Computed values

We ran DFT (r2SCAN) on Zr6In2N3S6 [R-3] and found that its atomic volume is 20 A^3/atom.
We ran DFT (r2SCAN) on NaSbS2 [P1] and found that its atomic volume is 25 A^3/atom. Measurements on NaSbS2 (P-1) find a volume of 23.95 Å³/atom (diffraction).
We ran r2SCAN+U on HgCu15LaSr39O64 [Cm] and found that its atomic volume is 14 A^3/atom.
We ran DFT (r2SCAN) on Ti3AlGeSi4 [I41/amd] and found that its atomic volume is 15 A^3/atom.